Simulation summary

Formula, Symmetry, Case, Functional, Result, expt.
VP₂O₇(110), P1̄, -, DFT (r2SCAN), adsorption energy E_ads of H₂O on a surface metal or metalloid cation -1.59 eV; adsorption energy E_ads of NH₃ on a surface metal or metalloid cation -1.88 eV; relative energy of adsorption ΔEad(H₂O) − ΔEad(NH₃) at a surface metal or metalloid ion 0.29 eV, -
MgBeTe2, Pna21, carriers: holes, hybrid DFT (HSE06), "HSE06 hole effective mass along the lightest direction 0.43 m0; largest principal hole effective mass (HSE06) 0.94 m0; assured m*_DOS,h (HSE06) 0.60 m0; hole Fermi surface complexity factor (HSE06) 0.9; assured hole Fermi surface complexity factor (HSE06) 0.9; minimum vertical separation between the two highest valence bands near the VBM (HSE06) 0.03 eV", -
GeTe, Pnma, -, HSE06 with spin-orbit coupling, computed energy band gap 0.47 eV, "GeTe (amorphous): optical gap = 0.5 eV (300 K, photon energy where absorption coefficient is 100 cm-1, optical absorption)"
Sr₃MgZrO₆(011̄2), R3̄c, -, DFT (r2SCAN), surface formation energy 1.05 J/m2, -
Sr₇LaIr₄Ta₄O₂₄, R3, -, DFT (r2SCAN), D_calc 8.58 g/cm³; energy of cohesion 6.30 eV/atom; electronic density of states at the Fermi level N(EF) 0.163 per eV per atom, -
Bi₂O₃, P2₁2₁2, -, hybrid DFT (HSE06), computed energy band gap 3.26 eV, "Bi2O3 (α, monoclinic, P21/c): band gap = 2.8 eV"
AlTa9Se19, Cm, -, r2SCAN+D4, E_form -0.83 eV/atom, -
alpha-Cs₂MoO₄, -, -, hybrid DFT (HSE06), computed energy band gap 6.17 eV, -
Zn₃WO₆, C2/c, -, r2SCAN+rVV10, E_form -1.89 eV/atom, -
LaReIrSi₂(001), I4̄m2, -, DFT (r2SCAN), workfunction 2.10 eV, -
Mn₂Co₂Al₇, C2/m, -, DFT (r2SCAN), mean atomic volume 13.6 A^3/atom, -
CaMg₂₆O₂₇, Fm3̄m, -, r2SCAN+rVV10, bulk modulus 167 GPa, -
GdHfTaO₆, P2₁/c, -, DFT (r2SCAN), energetic preference for ferromagnetism over the lowest-lying alternative ordering -1.2 meV per magnetic atom, -
Ti₄TaC₅, I4/m, -, DFT (r2SCAN), shear elastic modulus 212 GPa; elastic modulus 507 GPa, -
K2Cd3Te4, C2/c, -, r2SCAN+rVV10, net magnetization 0.00 μB/atom, -
Na₆Mg(SO₄)₄, P1, -, r2SCAN+rVV10, net magnetization 0.00 μB/atom, -
Ba₃TiO₅, P4/mmm, -, DFT (r2SCAN), shear elastic modulus 54 GPa; elastic modulus 138 GPa, -
γ-Nb4N3, I4/mmm, -, DFT (r2SCAN), shear elastic modulus 157 GPa; elastic modulus 401 GPa, -
LuHf₂Ta₄N₈, Cmcm, -, DFT (r2SCAN), D_calc 13.43 g/cm³; energy relative to competing phases 136 meV/atom; energy of cohesion 7.30 eV/atom; electronic density of states at the Fermi level N(EF) 0.30 per eV per atom, -
Zn₈In₃Ga₅O₂₀, R3m, -, DFT (r2SCAN), mean atomic volume 11.6 A^3/atom, -
MnAs, P4/nmm, -, DFT (r2SCAN), mean atomic volume 21.8 A^3/atom, MnAs (Pnma): volume = 16.73 Å³/atom (diffraction)
Pr₁₂Ni₆Tl, Im3̄, -, DFT (r2SCAN), D_calc 7.22 g/cm³; energy relative to competing phases -11 meV/atom; electronic density of states at the Fermi level N(EF) 0.86 per eV per atom, -
Rb₂Co₃Ni₆In₆Sn₅, R3̄m, -, r2SCAN+rVV10, shear elastic modulus 32 GPa; elastic modulus 79 GPa, -
Zr₂NiP₂, P6₃/mmc, -, DFT (r2SCAN), D_calc 6.27 g/cm³; energy relative to competing phases -45 meV/atom; energy of cohesion 5.98 eV/atom; electronic density of states at the Fermi level N(EF) 0.15 per eV per atom, -
NbVO₄, Cmmm, -, DFT (r2SCAN), mean atomic volume 11.0 A^3/atom, -
BaThNb₄Si₄C₂, P4/mmm, -, DFT (r2SCAN), mean atomic volume 18.1 A^3/atom, -
MoZn₄In₇Sn₄P₁₆, P4̄, -, DFT (r2SCAN), mean atomic volume 23.9 A^3/atom, -
Ag5Au2In5(SO4)12, P2/m, -, hybrid DFT (HSE06), net magnetization 0.00 μB/atom, -
Na₂SiO₃, Cmc2₁, -, DFT (PBEsol), mean atomic volume 12.9 A^3/atom, volume = 12.58 Å³/atom (diffraction)
RbLaIr₄Ge₂Si₂, P4/mmm, -, DFT (r2SCAN), computed energy band gap 0.00 eV, -
Mn5Co6Si, Immm, -, DFT (r2SCAN), largest site-resolved magnetic moment 3.08 μ_B; saturation magnetisation μ_0M_s 1.81 T; absolute DOS spin polarization at EF 100 %; energetic preference for ferromagnetism over the lowest-lying alternative ordering 60 meV per magnetic atom, -
fcc Ir, Fm-3m, -, DFT (r2SCAN), mean atomic volume 14.2 A^3/atom, volume = 14.15 Å³/atom (diffraction)